Simulation summary

Crystal  Symmetry  Case  Method  Remark  Result  experiment
galena (PbS)  -  (110) surface, 8.5 Å thick  PET-MAD-S 1.6 (machine-learned potential)  -  surface energy 0.29 J m⁻²  -
CaMgZn4As4  P2/m  Na_Ca, 1-in-4 replacement  PET-MAD-S 1.6 (machine-learned potential)  -  energy of substitution 1.65 eV  -
PtNiSi2(100) surface  Pmn21  7.0 Å thick  DFT-LDA  doubtful: it includes the strain energy of another functional's geometry  surface energy 1.95 J m⁻²  -
alpha-GeSe  -  2D sheet, 1 monolayer  optB88-vdW  doubtful: it includes the strain energy of another functional's geometry  formation energy -0.15 eV atom⁻¹  -
Cd2HgZn2Se5  Cm  -  PET-OMAD-S (machine-learned potential)  -  bulk elastic modulus 55 GPa  -
HfSnO4  P21/c  (001) surface, 5.3 Å film  PET-OMAD-S (machine-learned potential)  -  surface energy 1.38 J m⁻²  -
Ga5P3As2(11-20) surface  R3m  5.9 Å thick  DFT (PBEsol)  -  avg. NN distance r_NN 2.368 angstrom; height difference between the highest and lowest nuclei in the film 4.533 angstrom; smallest interatomic separation 2.319 angstrom  -
SnCuO2  P4mm  sheet, 2 layers  DFT-LDA  doubtful  vacuum work function 5.13 eV  -
CdSn2O3(100) surface  C2/m  13.7 Å thick  DFT (PBEsol)  -  E_vac − E_VBM 4.26 eV  -
CsOs2O6  I41/amd  Cl_O, 1-in-24 replacement  r2SCAN meta-GGA  -  density of electronic states g(E) within roughly 0.4 eV on either side of the Fermi level 0.516 states/eV per atom  -
Ni3Sn  P63/mmc  Cd_Sn, 1-in-6 replacement  DFT (PBE)  doubtful: it includes the strain energy of another functional's geometry  energy of substitution 0.69 eV  -
alpha-MnTe  P63/mmc  (10-10) surface, 11.0 Å film  DFT (PBE)  not the ground state  magnetic moment per atom 2.07 μB/atom  -
SiC  P-6m2  2D sheet, 1 monolayer  LAK  -  E_vac − E_VBM 5.15 eV  SiC (phase not stated): ionisation energy = 6.46 eV (p-type; sum of electron affinity and band gap)
CrSe2  P63/mmc  V_Cr⁰, biaxially strained by +1% in the (0001) plane, cell of 24 atoms  rev-vdW-DF2  -  mean radial displacement of the defect's first coordination shell (positive outward) 0.046 angstrom; maximum atomic displacement in the host lattice 0.073 angstrom  -
Ag2GeS3  Cmc21  -  PET-MAD-S 1.6+D3(BJ) (machine-learned potential)  -  atomic volume 21.8 A^3/atom  volume = 22.06 Å³/atom (diffraction)
MoTaS4  P-6m2  Cu_i⁰, 24-atom supercell, elemental reference states  DFT-LDA  doubtful: it includes the strain energy of another functional's geometry  formation energy E_f -0.23 eV  -
B2NP(11-20) surface  P3m1  8.6 Å thick  r2SCAN meta-GGA  -  calculated E_g (direct) 1.179 eV  -
In2AlGaO6  Cm  -  SevenNet-0 (machine-learned potential)  -  atomic volume 12.3 A^3/atom  -
Cd3Hg3Se2Te4  P1  I substituting for Se (site 1 of 2), 1 in 4  DFT-LDA  -  calculated occupied-unoccupied gap 0.000 eV  -
InGa2AlO6  Cm  neutral O vacancy (next to 1 Ga and 2 In), 30-atom cell, from the pure elements  SevenNet-l3i5 (machine-learned potential)  -  formation energy E_f 1.79 eV  -
InGaPAs(11-20) surface  R3m  6.2 Å thick  DFT (PBE)  -  surface energy 0.51 J m⁻²  -
HfZrNb2N4  Pmm2  -  DFT (PBEsol)  -  calculated bandgap 0.00 eV  -
SrZn2AsSb(11-20) surface  P3m1  8.7 Å thick  r2SCAN meta-GGA  -  EA 2.90 eV  -
beta-Si3N4(0001) surface  -  4.4 Å thick  HSE06@PBE  -  EA 4.07 eV  Si3N4 (amorphous): electron affinity = 2.1 eV
C16 Al2Cu(100) surface  -  12.1 Å thick  DFT (PBE)  -  surface energy 1.32 J m⁻²  -
beta-tin Si  I41/amd  neutral Si vacancy, 32-atom cell, from the pure elements  PBE+D3(BJ)  doubtful: it includes the strain energy of another functional's geometry  formation energy E_f 1.38 eV  Si (Fd-3m): vacancy formation energy = 4 eV (high-purity bulk, sealed in hydrogen atmosphere)
B20 CoSi  P213  neutral Co vacancy, 32-atom cell  DFT (PBE)  -  mean radial displacement of the defect's first coordination shell (positive outward) -0.035 angstrom; maximum atomic displacement in the host lattice 0.095 angstrom  -
MgCaCl4  P2/m  2D sheet, 2L  PBE+D3  -  calculated E_g (direct) 5.374 eV  -
In4GaSb5  I-4m2  (100) surface, 9.3 Å film  r2SCAN meta-GGA  -  surface energy 0.46 J m⁻²  -
D022 TiAl3(100) surface  -  5.7 Å thick  WC  -  calculated bandgap 0.00 eV  bulk TiAl3 (phase not stated): band gap = 0 eV (metallic, no gap)
TaW3Se8  Pmm2  Bi substituting for Se (site 2 of 4), 6.25% Bi  PBE+D3(BJ)  -  density of electronic states g(E) within roughly 0.4 eV on either side of the Fermi level 0.247 states/eV per atom  -
Si3GeAs4O2  P1  -  MACE-MPA-0 (machine-learned potential)  -  modulus of rigidity (Hill average) 24.63 GPa; Hill-averaged Young's modulus 58.90 GPa; ω_max(Γ) of the simulation cell 785.3 cm⁻¹; mixing energy relative to Si2As2O and Ge2As2O in the Cmc21 structure 2.890 meV atom⁻¹; Poisson's ratio (Voigt–Reuss–Hill average) 0.196; longitudinal sound speed in the polycrystalline material 4.158 km s⁻¹  -